Computed values

r2SCAN+rVV10 gives trigonal GaGeSe in P$\bar{3}$m1 a ΔE$_f$ of -0.4 eV per atom.
r2SCAN+rVV10 gives monoclinic cesium palladium arsenide (CsPd$_2$As$_2$) in C2/m a total magnetic moment per atom of 0.0 μ_B/atom.
DFT-r2SCAN predicts that cubic CsBH$_4$ (cesium borohydride) in F$\bar{4}$3m has a crystal density of 2.49 g cm⁻³, a signed distance to the hull of all other phases (positive above) of -121 meV/atom and a cohesive energy of the solid of 3.16 eV per atom. Experiment gives CsBH4 (Fm-3m) a density of 2.42 g/cm³.
r2SCAN+U gives tetragonal MnLi$_4$OF$_4$ in P4/nmm a crystal density of 3.24 g cm⁻³ and a signed distance to the hull of all other phases (positive above) of 38 meV/atom.
DFT-HSE06 gives rhombohedral barium bismuth niobium oxide (Ba$_2$BiNbO$_6$) in R$\bar{3}$ a theoretical band gap of 3.1 eV. In experiments on Ba2BiNbO6 (double perovskite, R-3), the band gap is 2.8 eV (film, 300 K, UV-vis-NIR absorption).
DFT-r2SCAN predicts that orthorhombic BeTiO$_3$ (beryllium titanate) in Pmc2$_1$ has a theoretical direct band gap of 3.33 eV.
phonons alone in PBEsol, at 300 K gives tetragonal lithium nickel hydride (Li$_2$NiH$_4$) in I4/mmm an electron mean free path λ (300 K) of 23.3 nm.
DFT-r2SCAN gives orthorhombic Ca$_2$Pd$_2$Au intermetallic in Immm a ρ$_{ph}$(300 K) along the best-conducting direction (r2SCAN) of 7.31 micro-ohm cm, a resistivity ratio of the least conductive to the most conductive direction at the r2SCAN level of 2.21, a r2SCAN electron-phonon resistivity at 77 K in the Ziman approximation of 2.09 micro-ohm cm, a temperature coefficient of resistivity (TCR) due to electron-phonon scattering at room temperature, calculated with r2SCAN of 0.344 % per K, a τ$_{Drude}$ (300 K, r2SCAN) of 22.9 fs and an intraband plasma energy at the r2SCAN level of 4.66 eV.
PBEsol with the coupling to phonons predicts that LaPtSi in I41md has an electronic heat capacity coefficient γ$_{el}$ of 8.56 mJ/(mol K²).
DFT-r2SCAN gives monoclinic barium osmium nitride (Ba$_2$OsN$_4$) in P2$_1$/m (temperature: 300) a proportion of heat-carrying phonon scattering due to four-phonon interactions in an r2SCAN BTE calculation at room temperature of 20 % and a mean free path above which phonons carry half of the heat at room temperature (Boltzmann transport, r²SCAN) of 8.1 nm.
r2SCAN+rVV10 predicts that orthorhombic stannous chloride in Pnma has a signed distance to the hull of all other phases (positive above) of 30 meV/atom.
DFT-r2SCAN predicts that Cs3BeI5 in I4/mcm has a total magnetic moment per atom of 0.0 μ_B/atom.
DFT-HSE06 predicts that tetragonal thallium strontium selenide (Tl$_4$SrSe$_3$) in I4/mcm has a theoretical band gap of 0.6 eV.
r2SCAN, of the electrons alone predicts that monoclinic ordered InI$_{0.5}$Br$_{0.5}$ in C2/m has a RI of 2.737 and a Δn of 0.217.
r2SCAN+rVV10 predicts that Cs2Au2BrCl5 in I4mm has a crystal density of 5.09 g cm⁻³, a signed distance to the hull of all other phases (positive above) of 7 meV/atom and a cohesive energy of the solid of 2.99 eV per atom.
PBEsol, fully quasi-harmonic predicts that hexagonal tantalum diboride has a full-QHA α$_V$/3 at room temperature (PBEsol) of 6.6 ×10⁻⁶ K⁻¹. Experiment gives TaB2 (P6/mmm) a linear thermal expansion coefficient of 8.2 10⁻⁶/K (300 to 1300 K).
DFT-r2SCAN predicts that hexagonal ordered SrAuGe$_{0.5}$Si$_{0.5}$ in P$\bar{6}$m2 has an average volume per atom of 25 A^3/atom.
DFT-r2SCAN gives hexagonal Mo$_2$Zr$_3$Si$_3$B in P6$_3$/mcm a ΔE$_f$ of -0.8 eV per atom.
r2SCAN+rVV10 predicts that HfMoSb4 in Cm has a ΔE$_f$ of -0.3 eV per atom.
DFT-r2SCAN predicts that Li2OsSi in F-43m has an electrical resistivity at 300 K of 10 micro-ohm cm.
r2SCAN+rVV10 predicts that monoclinic CdPb$_2$O$_2$Cl$_2$ in C2/m has a crystal density of 6.99 g cm⁻³, a signed distance to the hull of all other phases (positive above) of -33 meV/atom and a cohesive energy of the solid of 3.70 eV per atom.
DFT-PBEsol gives Li2TbIn in Fm-3m (temperature: 300) a thermopower of the undoped material at room temperature agreed on by both scattering models of -14 uV/K.
r2SCAN+rVV10 predicts that CsInGeTe4 in P2 has a crystal density of 4.73 g cm⁻³, a signed distance to the hull of all other phases (positive above) of 87 meV/atom and a cohesive energy of the solid of 2.96 eV per atom.
DFT-r2SCAN gives K2PtH2F2 in I4/mmm an average volume per atom of 14 A^3/atom.